Simulation summary

[DFT (r2SCAN)] Y4CuI5 (C2/m) (remark: without scattering by electrons; metallic, and in good metals electrons carry most of the heat; the lattice part leaves out scattering by electrons, so may be too high): κ_lat along the a axis at 300 K from the phonon Boltzmann equation in r2SCAN = 0.76 W/(m K), phonon thermal conductivity along b at 300 K from r²SCAN Boltzmann transport calculations = 1.97 W/(m K), κL along c at 300 K (r2SCAN-BTE) = 0.61 W/(m K), isotopically pure average lattice thermal conductivity at 300 K (r2SCAN, BTE) = 1.11 W/(m K), LTC in the direction of easiest heat flow at 300 K from the phonon Boltzmann equation at the r2SCAN level = 1.97 W/(m K)
[G0W0 with spin-orbit coupling] BaBi2Nb2O9 (I4/mmm): calculated band gap = 2.93 eV [measured: band gap 3.3 eV (powder, UV-visible absorption edge)]